formula & space group & case & method & remark & result & measured \\
\hline
LiO4I & I41/a & - & DFT-r2SCAN & - & computed direct gap E$_g$,dir 2.805 eV & - \\
Sc2GaAlS6 & Cm & - & SevenNet-l3i5+D3(BJ) (machine-learned potential) & - & incompressibility 67 GPa & - \\
ordered Ga$_{0.75}$Al$_{0.25}$P & Cm & +1% (010) biaxial strain & DFT-r2SCAN & doubtful & electron band mass 0.33 mₑ & - \\
TaNb3V2C3 & Cm & +4.5% shear strain between [001] and [010] & DFT-PBEsol & - & mean density of states in a window of roughly ±0.2 eV centred on E$_F$ 0.413 states/eV per atom; energy relative to the unstrained structure 7.718 meV/atom; τ 4.277 GPa & - \\
ordered AlTe$_{0.5}$Se$_{0.5}$ & R3m & - & MACE-MPA-0+D3(BJ) (machine-learned potential) & - & modulus of rigidity (Hill average) 16.24 GPa; E$_{Hill}$ 41.19 GPa; elastic stiffness c11 69.09 GPa; elastic stiffness c12 23.25 GPa; elastic stiffness c13 15.96 GPa; elastic stiffness c33 35.23 GPa & - \\
BaSr7Zn4S12 & Pm & - & HSE06@PBE & - & computed direct gap E$_g$,dir 3.403 eV & - \\
MnSe & Cmc2$_1$ & uniaxially strained by -1% along [010] & DFT-PBEsol & - & lattice constant a 4.070 Å; cell parameter along the b axis 6.753 Å; cell length c 6.702 Å; volumetric mass density 4.828 g cm⁻³; avg. NN distance r$_{NN}$ 2.455 Å; minimum distance from Se to its nearest neighbors 2.455 Å & unstrained MnSe (cubic, Fm-3m): density 5.35 g/cm³ \\
hexagonal CdTe & - & - & MACE-MPA-0+D3(BJ) (machine-learned potential) & - & elastic stiffness c44 8.67 GPa; ν (Hill average) 0.376; isotropic aggregate V$_P$ 3.021 km/s; v$_t$ (polycrystal) 1.345 km/s; elastic-constant Debye temperature T$_D$ 137.9 K & CdTe (F-43m): longitudinal speed of sound 3.08 km/s; CdTe (zincblende, F-43m): Poisson's ratio 0.41, transverse speed of sound 1.7 km/s (300 K), Debye temperature 160 K (calorimetric, low-temperature limit) \\
Al$_7$Co$_3$Ti$_6$ & Pmm2 & [100], [010] shear strain component = +2.4% & EAM (force field) & - & energy relative to the unstrained structure 1.611 meV/atom; τ 1.344 GPa & - \\
TaInSr$_2$O$_6$ & P2$_1$/c & - & DFT-r2SCAN & - & minimum In–neighbor distance d$_{min}$ 2.157 Å & - \\
BaTe$_3$ & P$\bar{4}$2$_1$m & - & DFT-PBEsol & without LO-TO splitting & highest phonon wavenumber at q = 0 (without LO–TO splitting) 145 cm^-1 & - \\
ordered CdTe$_{0.25}$S$_{0.75}$ & P$\bar{4}$3m & +2.4% strain along [111], no Poisson relaxation & PBE+D3(BJ) & - & reciprocal of the direction-averaged inverse hole effective mass 0.229 mₑ & - \\
LiInO & C2/m & pressure: 2 GPa & DFT-r2SCAN & - & mean density of states in a window of roughly ±0.4 eV centred on E$_F$ 0.116 states/eV per atom & - \\
CrFeAl2Ge2 & P-4m2 & +3% biaxial strain in the (100) plane, other dimensions held & DFT-PBEsol & - & mean density of states in a window of roughly ±0.2 eV centred on E$_F$ 0.458 states/eV per atom; spin polarization ratio near the Fermi energy -37.20 %; maximum local spin moment 1.917 μB; energy relative to the unstrained structure 24.08 meV/atom; half-trace of the in-plane stress tensor (compression negative) 8.368 GPa & - \\
antifluorite Mg2Sn & Fm-3m & - & SevenNet-0 (machine-learned potential) & - & modulus of rigidity (Hill average) 15.05 GPa; E$_{Hill}$ 39.78 GPa; elastic stiffness c11 53.38 GPa; elastic stiffness c12 29.03 GPa; elastic stiffness c44 17.35 GPa; ν (Hill average) 0.322 & shear modulus 34.2 GPa (single crystal, isotropic average of measured single-crystal elastic constants), C11 82.4 GPa (300 K), C12 20.8 GPa (sound velocities), C44 36.6 GPa \\
B2 FeCo & Pm$\bar{3}$m & pressure: 15 GPa & DFT-PBEsol & - & cell volume per atom 10 Å3/atom & FeCo (Pm-3m) at ambient pressure: volume 11.66 Å³/atom (diffraction) \\
TiHI & P6$_3$/mmc & - & BLYP & - & mean density of states in a window of roughly ±0.2 eV centred on E$_F$ 1.068 states/eV per atom; spin polarization ratio near the Fermi energy 98.26 %; maximum local spin moment 1.581 μB & - \\
Al$_4$GeSiS$_{10}$ & Pmn2$_1$ & +1.6% biaxial strain parallel to (001), zero out-of-plane strain & DFT-PBE & - & electron band mass 0.30 mₑ & - \\
CaSrAsI & Pmm2 & -0.5% (001) biaxial strain & PET-OMat-S+D3(BJ) (machine-learned potential) & - & cell volume per atom 43 Å3/atom & - \\
antifluorite Na$_2$O & - & - & DFT-r2SCAN & - & static relative permittivity 6 & static permittivity 15 (at 450 MHz) \\
SnTi$_2$PbO$_6$ & R32 & - & DFT-r2SCAN & doubtful: it includes the strain energy of another functional's geometry & formation energy per atom -2.5 eV atom⁻¹ & - \\
AlGaCoRu & P4mm & - & DFT-PBE & - & formation energy per atom -0.4 eV atom⁻¹ & - \\
SnAl$_2$BaO$_6$ & P4/mmm & - & rigid-ion Morse (force field) & - & cell volume per atom 11 Å3/atom & - \\
Lu2Zr3Al3 & Amm2 & - & DFT-PBE & - & lattice constant a 5.041 Å; cell parameter along the b axis 6.287 Å; cell length c 11.07 Å; volumetric mass density 6.668 g cm⁻³; avg. NN distance r$_{NN}$ 3.014 Å & - \\